Crystal  Symmetry  Case  Theory  Result  experiment
3R-MoSe2  -  +0.5% [1-100] uniaxial strain  HSE06+D3  computed band gap 1.4 eV  MoSe2 (3-layer polytype, R3m): optical gap 1.51 eV (nanostructure, 2 layers, photoluminescence)
Cd1 La1 Mg1 Sc1  F-43m, No. 216  +2% [100] uniaxial strain  LDA  density of states within about 0.2 eV of the Fermi level 1.179 states/eV per atom; mean Fermi velocity 2.574 10⁵ m/s; energy relative to the unstrained cell 1.768 meV/atom; uniaxial stress, positive in tension 1.106 GPa  -